Simulation summary

With r2SCAN+rVV10, we obtain for strontium in #229 an average volume per atom of 55 A^3/atom. In the lab, Sr (Fm-3m) shows a volume of 56.32 Å³/atom (diffraction).
Calculations on Hf2ZrCrN4 in #47 with PBEsol+DMFT yield a largest screened d-shell local moment in the paramagnetic phase of 2.753 μ_B and a largest instantaneous d-electron local moment of 3.051 μ_B.
Calculations on MgTi4Ag2Zn in #166 with DFT-r2SCAN yield a bulk modulus K of 103 GPa.
Calculations on Co3Pd2 in #166 (ISPIN = 1) with SOGGA11 yield a density of states within about 0.4 eV of the Fermi energy of 2.348 states/eV per atom.
Calculations on InSbTe4 in #2 with SevenNet-l3i5 (machine-learned potential) yield an average volume per atom of 33 A^3/atom.
With DFT-PBEsol, we obtain for Pt6NiBi in P4/mmm a heat of formation of 0.0 eV per atom.
Calculations on Na2ZnSnSe4 in I-42m with DFT-PBEsol yield a static dielectric constant ε0 of 16.
With DFT-r2SCAN, we obtain for La2NiCdO6 in #146 (ordered R3 structure with 71% unlike-atom pairs) an average volume per atom of 13 A^3/atom.
With DFT-HSE06, we obtain for Hf3NiC in #63 a calculated band gap of 0.0 eV.
Calculations on V3Cr3Ge2 in #155 (-0.8% (0001) biaxial strain) with DFT-PBEsol yield a density of states within about 0.2 eV of the Fermi energy of 0.476 states/eV per atom, an energy difference ΔE with respect to the unstrained lattice of 2.123 meV/atom and an average in-plane stress (tensile positive) of -3.541 GPa.
With DFT-r2SCAN, we obtain for Sc2Cu9Ga in #123 a bulk modulus K of 124 GPa.
Calculations on Hg2Zn5S5Se2 in R3m (+1.6% biaxial strain in the (0001) plane) with DFT-PBEsol yield a calculated smallest valence-to-conduction band gap at the same k-point of 0.625 eV.
With SOGGA, we obtain for SrP6 in Fddd (at 1 GPa) an average volume per atom of 19 A^3/atom.
With M05-2X, we obtain for Te2Se in R3m a calculated smallest valence-to-conduction band gap at the same k-point of 2.745 eV.
With LMBJ, we obtain for MgGeO3 in P21/m (-3% uniaxial strain along [010]) (remark: doubtful) a directionally averaged hole effective mass (harmonic mean) of 4.342 m_0.
Calculations on Pb4ZnSe3Te2 in R-3m with r2SCAN+rVV10 yield a CBM effective mass of 0.20 m_0.
Calculations on Nb4AlGa in Cmmm with PET-OMat-S (machine-learned potential) (remark: without LO-TO splitting) yield a top zone-centre optical mode of 304 1/cm.
Calculations on Mo3Ni2AgAl15 in #8 with DFT-HSE06 (remark: doubtful: the cell isn't fully relaxed) yield a density of states within about 0.4 eV of the Fermi energy of 0.373 states/eV per atom.
Calculations on MgPb3Se2Te2 in #35 with DFT (LDA) (remark: doubtful: it includes the strain energy of another functional's geometry) yield a heat of formation of -0.6 eV per atom.
With rigid-ion Morse (force field), we obtain for BaEr2CoO5 in Immm an average volume per atom of 14 A^3/atom. Experiment gives it a volume of 13.67 Å³/atom (diffraction).
With SOGGA, we obtain for Ba2Cu2BiAs in #187 (ordered P-6m2 structure with 0% unlike-atom pairs) a density of states within about 0.4 eV of the Fermi energy of 0.294 states/eV per atom.
Calculations on Sn3CGe2 in #115 with DFT-r2SCAN yield a density of states within about 0.4 eV of the Fermi energy of 0.122 states/eV per atom.
Calculations on Hf2Al2C3 in #12 with MACE-MPA-0 (machine-learned potential) (remark: without LO-TO splitting) yield a top zone-centre optical mode of 691 1/cm.
Calculations on MnFeZn2 in #139 (at 3 GPa) with DFT-r2SCAN yield a density of states within about 0.2 eV of the Fermi energy of 0.492 states/eV per atom, an average vF of 5.194 10⁵ m/s, a spin polarisation near the Fermi level of -51.10 %, a Voigt–Reuss–Hill shear modulus of 68.38 GPa, an aggregate Young's modulus Y (VRH) of 174.9 GPa and a single-crystal elastic constant C11 of 185.4 GPa.